First-principles data

When TiTaRu2Si4 (P2/m) is calculated with r²SCAN, the N(E) within ~0.2 eV of E_F is 0.491 states/eV per atom. We ran PBE+D3(BJ) on ZrPtP2F2 (Pm) and found that its cell volume per atom is 18.0 Å³ per atom. When CdZnO2 (R3m) is calculated with vdW-DF-cx+U (remark: doubtful: the gap is so narrow that the bands may be inverted), the reciprocal of the direction-averaged inverse hole effective mass is 0.200 mₑ. We ran PBE+U on Ag4Cr3AlO8 (C2/m) and found that its net spin moment is 0.19 μB/atom. We ran r²SCAN on GaSb (remark: without LO-TO splitting) and found that its top zone-centre optical mode is 224 1/cm. As measured, GaSb (F-43m) has a highest zone-centre phonon of 226 cm⁻¹ (by Raman scattering, on a bulk sample). We ran optB88-vdW on Ir11Ni (P-6m2) and found that its N(E) within ~0.4 eV of E_F is 1.315 states/eV per atom. When Sr2RuSnO6 (I4/m) is calculated with RPBE, the cell volume per atom is 13.6 Å³ per atom. We ran Stillinger-Weber (force field) on CdHgZnSe3 (P3m1) and found that its elastic stiffness coefficient c44 is 19.77 GPa, its polycrystalline Poisson's ratio ν (Hill average) is 0.310, its polycrystalline P-wave velocity is 3.716 km s⁻¹, its shear sound speed (polycrystalline) is 1.950 km s⁻¹ and its Debye temperature derived from elastic moduli is 219.1 K. We ran AM05 on Ta3NbWMo3 (Cmm2) (biaxially strained by -0.5% in the (001) plane) and found that its N(E) within ~0.2 eV of E_F is 0.654 states/eV per atom, its strain energy per atom is 0.971 meV atom⁻¹ and its mean in-plane stress σ_∥ (positive = tensile) is -1.772 GPa. When SiWO5 (I4mm) (under 3 GPa pressure) is calculated with PBE+SOC, the calculated lowest direct bandgap is 1.773 eV. We ran PBE+D3(BJ) on Cu2O (Pn-3m) (under uniaxial strain of +0.75% in the [001] direction) and found that its strain energy per atom is 0.042 meV atom⁻¹ and its uniaxial tensile stress (negative in compression) is 0.151 GPa. When Hg5S4Te (I-4m2) is calculated with Stillinger-Weber (force field), the lowest zone-center optical phonon frequency (negative if imaginary) is 36.92 1/cm. We ran PBE on CuBiS2 (Pnma) (+3.6% biaxial strain in the (001) plane) and found that its maximum first-shell bond length around sulfur is 2.620 angstrom. We ran SevenNet-l3i5 (machine-learned potential) on AgPbAs (P42/mmc) (remark: without LO-TO splitting) and found that its top zone-centre optical mode is 238 1/cm. We ran PBE on SrZn2N2 (P-3m1) and found that its calculated energy gap is 0.43 eV. Experiment gives it a band gap of 1.6 eV (powder). We ran PET-OMAD-S (machine-learned potential) on TaNbN2 (P-6) (-1.5% uniaxial strain along [0001]) and found that its strain energy per atom is 4.362 meV atom⁻¹ and its uniaxial tensile stress (negative in compression) is -8.207 GPa. When SnSiO4 (F-43m) (under 1.5 GPa pressure) is calculated with PBEsol, the cell parameter a is 8.105 angstrom, the calculated density is 2.629 g cm⁻³, the mean distance to the closest neighbouring atom is 1.663 angstrom, the minimum first-shell distance around O is 1.617 angstrom, the maximum first-shell bond length around oxygen is 1.617 angstrom and the relative change in volume ΔV/V_0 is -1.318 %. We ran EAM (force field) on Fe2CoPt3Ni2 (Pmmm) and found that its cell volume per atom is 12.2 Å³ per atom. We ran PBEsol on Cs2SeBr6 (Fm-3m) (+2.4% uniaxial strain along [111], other dimensions held) and found that its static dielectric constant ε_0 is 8.2. When beta-tin Ge (I41/amd) is calculated with GFN1-xTB (tight binding), the lowest zone-center optical phonon frequency (negative if imaginary) is 69.71 1/cm. We ran PBE on Y4HfZrO10 (Amm2) (biaxially strained by +0.75% in the (100) plane) and found that its reciprocal of the direction-averaged inverse hole effective mass is 1.696 mₑ, its strain energy per atom is 1.421 meV atom⁻¹ and its mean in-plane stress σ_∥ (positive = tensile) is 2.097 GPa. We ran PBEsol on VNbO4 (Cmmm) (under 8 GPa pressure) and found that its cell parameter a is 6.504 angstrom, its lattice parameter b is 6.586 angstrom, its c-axis lattice parameter is 2.921 angstrom, its calculated density is 5.517 g cm⁻³, its mean distance to the closest neighbouring atom is 1.944 angstrom and its minimum first-shell distance around V is 1.936 angstrom. We ran PBEsol on a two-dimensional crystal of BiSbTe3 (+2.4% in-plane biaxial strain) and found that its ionization potential is 5.27 eV. When Zn4SSe2Te (P3m1) is calculated with MACE-MPA-0 (machine-learned potential), the compression modulus is 53 GPa. When Hf2TaNbC4 (C2/m) (biaxially strained by -3% in the (001) plane) is calculated with r²SCAN, the maximum first-shell bond length around tantalum is 2.256 angstrom and the (001) out-of-plane strain is 1.543 %. We ran PET-OMAD-S (machine-learned potential) on Ge3SiS8 (R-3m) and found that its formation energy per atom is -0.38 eV atom⁻¹. When Ag2Te (Cmce) is calculated with SevenNet-0 (machine-learned potential), the Debye temperature derived from elastic moduli is 118.4 K. When Ag2Te (α, monoclinic, P21/c) is measured, the Debye temperature is 150 K (80 K). We ran PBE on FeNiC2O6 (R-3) (remark: not the ground state) and found that its N(E) within ~0.2 eV of E_F is 0.734 states/eV per atom, its spin polarization near E_F is -43.04 % and its largest atomic spin magnetic moment is 3.590 μ_B. We ran PBE on a two-dimensional crystal of GaS (+3% in-plane biaxial strain) and found that its ionization potential is 6.09 eV. When a sheet of ZnIn2S4 (+1.5% uniaxial strain along a shortest lattice vector) is calculated with PBE (remark: doubtful), the workfunction is 6.76 eV. We ran MACE-MPA-0 (machine-learned potential) on K3Cd2Cl7 (I4/mmm) (-1.5% biaxial strain in the (100) plane) and found that its cell volume per atom is 29.9 Å³ per atom. We ran r²SCAN on CaMnCO5 (Cm) and found that its largest atomic spin magnetic moment is 3.320 μ_B.